With rev-vdW-DF2, we obtain for an ultrathin sheet of ordered Hf0.5Zr0.5NCl (space group C2/m, monoclinic) (1L) a theoretical band gap of 2.13 eV.
Calculations on La2BiAlO6 (space group R-3) with LDA yield a theoretical band gap of 1.74 eV.
With PBE, we obtain for the (100) surface of NbP2 (space group C2/m) (7.7 Å film) a theoretical band gap of 0.00 eV.
Calculations on a sheet of monoclinic InSe (space group C2/m) (1 layer) with r²SCAN+D3(BJ) yield a theoretical band gap of 2.07 eV. Experimentally, InSe (gamma, layered, R3m) has an optical gap of 1.69 eV (few layers, 3 layers, 300 K, photoluminescence).